compound & space group & case & theory & remark & result & observed \\
\hline
TiSn3S6Se2 & P-3m1 & - & DD-RSH-CAM & - & calculated largest energy gap near the Fermi level 1.379 eV; calculated energy gap between occupied and unoccupied states 1.379 eV & - \\
SrGe$_2$O$_5$ & C2/c & In$_\text{Ge}$ (6-fold site), 1 in 8 & PBE0 & doubtful: the run may have ended in a false, metastable or unconverged electronic or spin state & calculated largest energy gap near the Fermi level 3.364 eV; calculated energy gap between occupied and unoccupied states 0.000 eV; maximum site-projected spin moment 0.302 μ_B & - \\
Ag2HgI4 & P-42m & Au substituting for Hg, 1 in 4 & HSE & - & calculated largest energy gap near the Fermi level 1.818 eV; calculated energy gap between occupied and unoccupied states 0.000 eV & Ag2HgI4 (I-4): band gap = 2.45 eV (nanostructure, diffuse reflectance) \\
ordered Mg$_{0.125}$Zn$_{0.875}$O & I-42m & - & HSE03 & - & calculated largest energy gap near the Fermi level 2.444 eV; calculated energy gap between occupied and unoccupied states 2.444 eV & - \\
BaCaZnP$_2$ & Cmc2$_1$ & Sr$_\text{Ca}$, 1 in 12 & GGA-PBEsol & - & calculated largest energy gap near the Fermi level 0.517 eV; calculated energy gap between occupied and unoccupied states 0.517 eV & - \\
chalcopyrite lithium aluminum telluride & - & Co$_\text{Al}$, 1 in 10 & HSE & doubtful & calculated largest energy gap near the Fermi level 1.192 eV & - \\
H2CuFe2As2O10 & P-1 & - & HSE & not the ground state; doubtful & calculated largest energy gap near the Fermi level 3.583 eV; calculated energy gap between occupied and unoccupied states 3.583 eV; maximum site-projected spin moment 4.260 μ_B & - \\
calcium scandate (CaSc$_2$O$_4$) & Cmcm & In$_\text{Ca}$, 1 in 6 & r2SCAN-L & - & calculated largest energy gap near the Fermi level 2.968 eV; calculated energy gap between occupied and unoccupied states 0.000 eV & - \\
cadmium diarsenide (CdAs$_2$) & I4$_1$22 & substitutional vanadium on the Cd site, 1 in 16 & HSE & doubtful & calculated largest energy gap near the Fermi level 0.906 eV & undoped CdAs2 (I4122): band gap = 1.0 eV (298 K) \\
sodium scandium chromium selenide Na2ScCrSe4 & P2/m & substitutional chlorine impurity at the selenium site (Cl(Se)) (next to 1 Cr, 3 Na and 2 Sc), 1 in 16 & DD-r2SCANH & doubtful & calculated largest energy gap near the Fermi level 1.023 eV & - \\
Cd$_2$Zn$_3$S$_2$Te$_3$ & R3m & - & HSE & - & calculated largest energy gap near the Fermi level 0.952 eV; calculated energy gap between occupied and unoccupied states 0.952 eV & - \\
cobalt indate (CoIn$_2$O$_4$) & Fd-3m & - & PBEsol0 & doubtful & calculated largest energy gap near the Fermi level 2.710 eV & - \\
Na$_2$Ga$_2$GeS$_6$ & Fdd2 & - & HSE & - & calculated largest energy gap near the Fermi level 3.858 eV; calculated energy gap between occupied and unoccupied states 3.858 eV & band gap = 3.1 eV (orthorhombic) \\
Nb$_4$Co$_5$Sb$_5$ & I-4 & - & DSH & - & calculated largest energy gap near the Fermi level 1.095 eV; calculated energy gap between occupied and unoccupied states 1.095 eV & - \\
Ca$_4$N$_2$ClI & R-3m & V$_\text{I}^{0}$, 32-atom cell & B3LYP & doubtful: the run may have ended in a false, metastable or unconverged electronic or spin state & calculated largest energy gap near the Fermi level 1.799 eV; calculated energy gap between occupied and unoccupied states 0.000 eV; total magnetization of the cell 0.500 μ_B & - \\
MgCdSi$_2$P$_4$ & I-4 & Hg$_\text{Cd}$, 1 in 4 & HSE & - & calculated largest energy gap near the Fermi level 2.150 eV; calculated energy gap between occupied and unoccupied states 2.150 eV & - \\
In$_3$Ga$_3$SeTe$_5$ & Cm & Al$_\text{Ga}$ (site 2 of 3), 1 in 9 & HSE06+D3(BJ) & - & calculated largest energy gap near the Fermi level 1.302 eV; calculated energy gap between occupied and unoccupied states 1.302 eV & - \\
Ga$_6$PAs$_5$ & P31m & - & sX-LDA & - & calculated largest energy gap near the Fermi level 1.249 eV; calculated energy gap between occupied and unoccupied states 1.249 eV & - \\
Zn$_3$WN$_4$ & Pmn2$_1$ & P$_\text{N}$ (site 3 of 3), 6.25% P & HSE & - & calculated largest energy gap near the Fermi level 3.217 eV; calculated energy gap between occupied and unoccupied states 3.217 eV & undoped Zn3WN4 (Pmn21): band gap = 4.0 eV (powder, diffuse reflectance) \\
radium tin fluoride RaSnF6 & R-3 & neutral lithium interstitial (Li(i)), 24-atom cell & HSE & - & calculated largest energy gap near the Fermi level 4.797 eV; calculated energy gap between occupied and unoccupied states 1.356 eV; total magnetization of the cell 1 μ_B; maximum site-projected spin moment 0.252 μ_B & - \\
NaMnSi$_2$O$_6$ & C2/c & Pt$_\text{Mn}$, 1 in 4 & DD-r2SCANH & doubtful & calculated largest energy gap near the Fermi level 2.872 eV; calculated energy gap between occupied and unoccupied states 2.872 eV & - \\
Lu2Ge2O7 & C2/m & neutral Lu vacancy, 33-atom cell & BLYP & - & calculated largest energy gap near the Fermi level 3.176 eV; calculated energy gap between occupied and unoccupied states 0.000 eV & - \\
Mg$_4$SnSiO$_8$ & C2/m & O$_\text{i}^{0}$, 28-atom cell & HSE & - & calculated largest energy gap near the Fermi level 4.077 eV; calculated energy gap between occupied and unoccupied states 4.077 eV & - \\
Na$_2$CdSnO$_4$ & P2/m & - & GGA-PBEsol & - & calculated largest energy gap near the Fermi level 1.193 eV; calculated energy gap between occupied and unoccupied states 1.193 eV & - \\
SbSe2 & C2/m & Bi substituting for Sb, 1 in 12 & r2SCAN+D3(BJ) & - & calculated largest energy gap near the Fermi level 0.940 eV; calculated energy gap between occupied and unoccupied states 0.940 eV & - \\
iodine (I) & P2/c & Xe$_\text{i}^{0}$, 32-atom cell & r2SCAN+D3(BJ) & - & calculated largest energy gap near the Fermi level 0.634 eV; calculated energy gap between occupied and unoccupied states 0.634 eV & undoped I (Cmce): band gap = 1.25 eV (bulk crystalline iodine) \\
calcium tin oxide (CaSnO$_3$) & R-3 & Te$_\text{Sn}$, 1 in 6 & HSE & - & calculated largest energy gap near the Fermi level 2.659 eV; calculated energy gap between occupied and unoccupied states 2.659 eV & undoped CaSnO3 (R-3): band gap = 4.4 eV (powder, optical absorption) \\
Ba$_2$MgAs$_2$ & Ibam & C$_\text{As}$, 1 in 12 & HSE & - & calculated largest energy gap near the Fermi level 1.113 eV; calculated energy gap between occupied and unoccupied states 1.113 eV; total magnetization of the cell 1 μ_B & - \\
RbAgH$_2$Br$_4$ & I222 & Cl$_\text{Br}$, 1 in 16 & ωB97X & - & calculated largest energy gap near the Fermi level 8.643 eV; calculated energy gap between occupied and unoccupied states 8.643 eV & - \\
HfTiSi$_2$O$_8$ & Pm & - & PBEsol+U & - & calculated largest energy gap near the Fermi level 2.158 eV; calculated energy gap between occupied and unoccupied states 2.158 eV & - \\
strontium peroxide (SrO$_2$) & Cmcm & - & r²SCAN & - & calculated largest energy gap near the Fermi level 3.004 eV; calculated energy gap between occupied and unoccupied states 3.004 eV & - \\
ordered Ga$_{0.25}$Al$_{0.75}$Sb & Cc & Ti$_\text{Al}$ (site 1 of 3), 1 in 12 & HSE & doubtful & calculated largest energy gap near the Fermi level 1.316 eV; calculated energy gap between occupied and unoccupied states 1.316 eV & - \\